First-principles data

## NbWS4 (P-6m2)
rev-vdW-DF2 results
volume: 19 Å³/atom

## MoW4 (Fmmm)
DFT-PBE results
volume: 16 Å³/atom

## AlGa2GdO6 (R3), uniaxially strained by +1.5% along [0001]
MACE-MPA-0 (machine-learned potential) results
volume: 11 Å³/atom

## ZrHf4Se10 (P-3m1)
PBE+D3(BJ) results
volume: 24 Å³/atom

## Zn4Ta2O9 (P-3c1), +1% biaxial strain in the (10-10) plane
DFT (LDA) results
volume: 11 Å³/atom

## ZrCo2Si6 (P-3m1), +1% (11-20) biaxial strain
PET-OMAD-S (machine-learned potential) results
volume: 14 Å³/atom

## HfGeO4 (P-4m2)
DFT-r2SCAN results
volume: 11 Å³/atom
measured: HfGeO4 (I41/a): volume 10.34 Å³/atom (diffraction)

## ZB GaAs, uniaxially strained by +1.6% along [110]
SevenNet-0 (machine-learned potential) results
volume: 24 Å³/atom
measured: unstrained GaAs (F-43m): volume 22.59 Å³/atom (diffraction)